First-principles data

Compound	Symmetry	System	Theory	Result	lab value
rubidium iodide (RbI)	P63/mmc, No. 194	1 GPa, relaxed from P63/mmc	PBEsol	atomic volume 45.0 Å3/atom	RbI (Fm-3m) at ambient pressure: volume 49.47 Å³/atom (diffraction)
ferroelectric lithium metaniobate	R3c, No. 161	+1.6% strain along the [0001] axis, no transverse cell relaxation	PET-OMat-S+D3(BJ) (machine-learned potential)	total energy per atom referenced to zero strain 1.899 meV/atom; stress along the uniaxial loading direction (positive for tension) 3.533 GPa	-